When Co6 Ni1 Pd1 in No. 194 is calculated with DFT-r2SCAN, the maximum on-site magnetic moment is 2.03 Bohr magnetons, the net magnetization is 1.56 T, the absolute value of the spin polarization at E$_{F}$ is 55 % and the energy gain of the FM state over the most stable alternative spin configuration is 143 meV per magnetic atom.

When Cs1 F3 Mo1 in No. 140 is calculated with r2SCAN+U, the maximum on-site magnetic moment is 2.22 Bohr magnetons, the net magnetization is 0.00 T and the energy gain of the FM state over the most stable alternative spin configuration is -15 meV per magnetic atom.

When Co7 P2 Ta1 in No. 139 is calculated with DFT-r2SCAN, the maximum on-site magnetic moment is 0.98 Bohr magnetons, the net magnetization is 0.00 T, the absolute value of the spin polarization at E$_{F}$ is 0.0 % and the energy gain of the FM state over the most stable alternative spin configuration is -20.5 meV per magnetic atom.

We ran DFT-r2SCAN on Mg1 Mn3 N1 in No. 221 (remark: the magnetic order is undecided) and found that its maximum on-site magnetic moment is 3.13 Bohr magnetons, its net magnetization is 0.00 T, its absolute value of the spin polarization at E$_{F}$ is 0.0 % and its energy gain of the FM state over the most stable alternative spin configuration is -2 meV per magnetic atom.

When Br6 K4 V1 in No. 229 is calculated with r2SCAN+U (remark: the magnetic order is undecided), the maximum on-site magnetic moment is 2.61 Bohr magnetons, the net magnetization is 0.00 T and the energy gain of the FM state over the most stable alternative spin configuration is 0.0 meV per magnetic atom.

When inverse spinel FeGa$_{2}$O$_{4}$ in No. 74 is calculated with r2SCAN+U, the maximum on-site magnetic moment is 3.44 Bohr magnetons, the net magnetization is 0.00 T and the energy gain of the FM state over the most stable alternative spin configuration is -22 meV per magnetic atom.

We ran r2SCAN+rVV10 on As3 Mn2 Rb1 Zn2 in No. 166 and found that its maximum on-site magnetic moment is 3.98 Bohr magnetons, its net magnetization is 0.00 T and its energy gain of the FM state over the most stable alternative spin configuration is -276 meV per magnetic atom.

We ran r2SCAN+U+rVV10 on cubic BaFeO$_{3}$ in No. 221 and found that its maximum on-site magnetic moment is 3.58 Bohr magnetons, its net magnetization is 0.76 T, its absolute value of the spin polarization at E$_{F}$ is 77 % and its energy gain of the FM state over the most stable alternative spin configuration is 29 meV per magnetic atom. Experimentally, BaFeO3 (Pm-3m) has a saturation moment per atom of 0.7 μB (cubic perovskite, powder, in a saturating field, magnetisation).

When LiVN2 in R3m is calculated with DFT-r2SCAN, the maximum on-site magnetic moment is 0.21 Bohr magnetons, the net magnetization is 0.06 T, the absolute value of the spin polarization at E$_{F}$ is 73 % and the energy gain of the FM state over the most stable alternative spin configuration is 0.0 meV per magnetic atom.

We ran r2SCAN+U on Cr1 Li1 O4 Ti1 in No. 74 and found that its maximum on-site magnetic moment is 2.41 Bohr magnetons, its net magnetization is 0.00 T and its energy gain of the FM state over the most stable alternative spin configuration is -21.8 meV per magnetic atom.

We ran r2SCAN+U on Mn1 Ni1 O6 Sc2 in No. 14 (remark: the magnetic order is undecided) and found that its maximum on-site magnetic moment is 2.65 Bohr magnetons, its net magnetization is 0.59 T and its energy gain of the FM state over the most stable alternative spin configuration is 1 meV per magnetic atom.

When F4 Mo1 Rb1 in No. 5 is calculated with DFT-r2SCAN, the maximum on-site magnetic moment is 1.21 Bohr magnetons, the net magnetization is 0.00 T and the energy gain of the FM state over the most stable alternative spin configuration is -180 meV per magnetic atom.

When Fe1 Mn3 Sb1 Sn1 in No. 25 is calculated with DFT-r2SCAN, the maximum on-site magnetic moment is 4.02 Bohr magnetons, the net magnetization is 0.00 T, the absolute value of the spin polarization at E$_{F}$ is 0.0 % and the energy gain of the FM state over the most stable alternative spin configuration is -18 meV per magnetic atom.

When Li5 Mo6 O12 in No. 2 is calculated with r2SCAN+U, the maximum on-site magnetic moment is 1.72 Bohr magnetons, the net magnetization is 0.00 T and the energy gain of the FM state over the most stable alternative spin configuration is -164 meV per magnetic atom.

We ran r2SCAN+U on Fe2 Ge1 Mn1 O6 in No. 146 and found that its maximum on-site magnetic moment is 4.11 Bohr magnetons, its net magnetization is 0.57 T and its energy gain of the FM state over the most stable alternative spin configuration is -117 meV per magnetic atom.

When La1 Sb1 Sm1 in No. 129 is calculated with DFT-r2SCAN (remark: 4f moments left out; the magnetic order is undecided), the maximum on-site magnetic moment is 0.20 Bohr magnetons, the net magnetization is 0.05 T, the absolute value of the spin polarization at E$_{F}$ is 19 % and the energy gain of the FM state over the most stable alternative spin configuration is 5 meV per magnetic atom.

When K4 Nb1 O12 Os2 Ta1 in No. 141 is calculated with HSE06+D3, the maximum on-site magnetic moment is 1.29 Bohr magnetons, the net magnetization is 0.00 T and the energy gain of the FM state over the most stable alternative spin configuration is -185 meV per magnetic atom.

When Ca2 F4 Mn1 S1 in No. 194 is calculated with r2SCAN+U, the maximum on-site magnetic moment is 4.19 Bohr magnetons, the net magnetization is 0.00 T and the energy gain of the FM state over the most stable alternative spin configuration is -95 meV per magnetic atom.

When Fe1 Rh1 Sb1 in No. 216 is calculated with DFT-PBE, the maximum on-site magnetic moment is 3.12 Bohr magnetons, the net magnetization is 0.75 T, the absolute value of the spin polarization at E$_{F}$ is 54 % and the energy gain of the FM state over the most stable alternative spin configuration is 94 meV per magnetic atom.

When Cs$_{2}$NaCmCl$_{6}$ in No. 225 is calculated with DFT-r2SCAN (remark: the magnetic order is undecided), the maximum on-site magnetic moment is 6.66 Bohr magnetons, the net magnetization is 0.25 T and the energy gain of the FM state over the most stable alternative spin configuration is 0.0 meV per magnetic atom.

When Eu3 Lu3 N4 O2 in No. 123 is calculated with DFT-r2SCAN (remark: the magnetic order is undecided), the maximum on-site magnetic moment is 6.46 Bohr magnetons, the net magnetization is 0.00 T, the absolute value of the spin polarization at E$_{F}$ is 0.0 % and the energy gain of the FM state over the most stable alternative spin configuration is -1 meV per magnetic atom.

When Cu1 Mn1 in No. 194 is calculated with DFT-PBE, the maximum on-site magnetic moment is 2.84 Bohr magnetons, the net magnetization is 0.00 T, the absolute value of the spin polarization at E$_{F}$ is 0.0 % and the energy gain of the FM state over the most stable alternative spin configuration is -249.1 meV per magnetic atom.

We ran r2SCAN+rVV10 on Na2NiSe2 in C2/m and found that its maximum on-site magnetic moment is 1.21 Bohr magnetons, its net magnetization is 0.00 T and its energy gain of the FM state over the most stable alternative spin configuration is -54 meV per magnetic atom.

We ran DFT-PBE on Ce1 Pt1 in No. 63 and found that its maximum on-site magnetic moment is 0.51 Bohr magnetons, its net magnetization is 0.14 T, its absolute value of the spin polarization at E$_{F}$ is 58 % and its energy gain of the FM state over the most stable alternative spin configuration is 3 meV per magnetic atom.

We ran r2SCAN+rVV10 on Cl6 Na1 Rb2 V1 in No. 225 and found that its maximum on-site magnetic moment is 1.72 Bohr magnetons and its net magnetization is 0.00 T.

When Cu2 Eu1 Rb1 Se4 in No. 99 is calculated with DFT-r2SCAN (remark: the magnetic order is undecided), the maximum on-site magnetic moment is 6.71 Bohr magnetons, the net magnetization is 0.42 T, the absolute value of the spin polarization at E$_{F}$ is 77 % and the energy gain of the FM state over the most stable alternative spin configuration is 0.0 meV per magnetic atom.

We ran r2SCAN+U on LaCeAl2O6 in R32 (remark: the magnetic order is undecided) and found that its maximum on-site magnetic moment is 0.95 Bohr magnetons, its net magnetization is 0.11 T and its energy gain of the FM state over the most stable alternative spin configuration is 0.0 meV per magnetic atom.

When As1 Pd1 U1 in No. 164 is calculated with DFT-r2SCAN, the maximum on-site magnetic moment is 2.61 Bohr magnetons and the absolute value of the spin polarization at E$_{F}$ is 99 %.

We ran r2SCANh on O3-LiVO$_{2}$ and found that its maximum on-site magnetic moment is 1.48 Bohr magnetons, its net magnetization is 0.00 T and its energy gain of the FM state over the most stable alternative spin configuration is -63 meV per magnetic atom.

We ran r2SCAN+U on CrRh2VO6 in Pc and found that its maximum on-site magnetic moment is 2.43 Bohr magnetons, its net magnetization is 0.57 T and its energy gain of the FM state over the most stable alternative spin configuration is 5 meV per magnetic atom.

We ran r2SCAN+U on FeTcF6 in P-1 and found that its maximum on-site magnetic moment is 3.48 Bohr magnetons, its net magnetization is 0.11 T and its energy gain of the FM state over the most stable alternative spin configuration is -28.6 meV per magnetic atom.

We ran DFT-r2SCAN on Fe1 Ga1 Lu2 Mn2 Si4 in No. 128 and found that its maximum on-site magnetic moment is 2.41 Bohr magnetons, its net magnetization is 0.00 T and its absolute value of the spin polarization at E$_{F}$ is 0.0 %.